Simulation summary

| Crystal | Symmetry | experiment | Functional | Volume per atom [Å³ per atom] |
|---|---|---|---|---|
| β-ThNa2F6 | - | - | r2SCAN0 | 12.9 |
| triclinic cesium cobalt oxide (Cs4Co4O9) | P1 | - | r2SCAN+U | 20.9 |
| rhombohedral cobalt platinum fluoride (CoPtF6) | R-3 | volume 12.46 Å³/atom (diffraction) | GGA-PBE | 13.2 |
| demartinite (K2SiF6) | P63mc | volume 14.16 Å³/atom (diffraction) | HSE06 hybrid DFT | 14.5 |
| tetragonal lithium manganese hydride (LiMnH2) | P4/mmm | - | r2SCAN meta-GGA | 7.7 |
| monoclinic LaSbCN2 | P21/m | - | GGA-PBEsol | 18.3 |
| monoclinic BeBaSi2O6 | P21/c | - | r2SCAN meta-GGA | 13.5 |
| monoclinic rubidium copper gold bromide (Rb2CuAuBr6) | P21/c | - | HSEsol | 31.9 |
| cubic intermetallic Na7Li | Fm-3m | - | r2SCAN meta-GGA | 35.6 |
| orthorhombic thallium yttrium fluoride (TlYF6) | Amm2 | - | HSE06 hybrid DFT | 12.0 |
| YPd2Sn | Fm-3m | volume 18.81 Å³/atom (diffraction) | r2SCAN meta-GGA | 19.3 |
| rhombohedral nickel chromium technetium oxide (NiCr2TcO6) | R3 | - | r2SCAN+U | 10.1 |